First-principles data

Hf₂ZrSiO₈ (space group P2)
functional: r²SCAN
average volume per atom: 12.5 Å³ per atom

CePd₂Si₂ (space group I4/mmm)
functional: GGA-PBEsol
Fermi-level density of states: 1.030 states/eV per atom
spin polarisation in the vicinity of the Fermi level: 15.40 %
highest spin magnetic moment among all atomic sites: 0.268 μ_B
experiment: ordered moment 0.7 μB (tetragonal ThCr2Si2 type, for Ce, neutron scattering)

Sc₂InGaS₆ (space group Cm)
functional: GGA-PBE
hole conductivity effective mass (directional harmonic mean): 0.770 mₑ

Ba₂CoWO₆ (space group Fm-3m)
functional: PBE+U
E_form: -2.62 eV/atom

Ga₂ScB₃N₆ (space group P3m1)
functional: PET-OMAD-S (machine-learned potential)
E_form: -0.68 eV/atom

Ga₂PCl (space group P-6m2)
functional: HSE06@PBE
calculated lowest direct bandgap: 1.530 eV

SrFeCO₂ (space group P4/mmm)
functional: LDA
net magnetic moment μ: 0.31 Bohr magnetons per atom

BST 50/50 (space group Fm-3m), (001)-plane biaxial strain: +3%
functional: GGA-PBE
density: 5.239 g/cm^3
average nearest-neighbor distance ⟨dNN⟩: 2.172 Å
shortest O–neighbor distance in the first coordination shell: 1.957 Å
distance from O to its farthest first-shell neighbor: 2.054 Å
strain component in the direction normal to (001): -1.843 %

Mn₂ZrO₄ (space group P4₃22)
functional: r²SCAN
net magnetic moment μ: 0.00 Bohr magnetons per atom

Sr₂HfSnO₆ (space group P4/mmm), starting from the P4/mmm structure
functional: GGA-PBE
remark: doubtful: it includes the strain energy of another functional's geometry
E_form: -2.74 eV/atom

tantalum(V) oxide (space group Cmmm), +1% biaxial strain in (001), no Poisson relaxation
functional: PET-OMat-S+D3(BJ) (machine-learned potential)
strain energy: 4.890 meV atom⁻¹
mean in-plane stress (negative in compression): 5.445 GPa

15R-carborundum, (0001)-plane biaxial strain: +0.75%
functional: GFN1-xTB (tight binding)
hole conductivity effective mass (directional harmonic mean): 0.880 mₑ
strain energy: 1.904 meV atom⁻¹
mean in-plane stress (negative in compression): 3.575 GPa
experiment: unstrained SiC (α, hexagonal, P63mc): hole mass 1 m_e

Pd₂Se₃S (space group P2₁), (001)-plane biaxial strain: +0.75%
functional: rev-vdW-DF2
near-Fermi-level density of states (DOS, window half-width ≈ 0.4 eV): 0.301 states/eV per atom
mean in-plane stress (negative in compression): 0.880 GPa

cubic lanthanum aluminum oxide, under uniaxial strain of -1.5% in the [111] direction
functional: PET-OMAD-S (machine-learned potential)
average volume per atom: 10.8 Å³ per atom
experiment: unstrained LaAlO3 (Pm-3m): volume 11.08 Å³/atom (diffraction)

RuRh (space group Pm-3m)
functional: MACE-MPA-0 (machine-learned potential)
E_form: 0.51 eV/atom

GaAlSe₃ (space group C2/m), at a pressure of 2 GPa
functional: GGA-PBE
average volume per atom: 22.3 Å³ per atom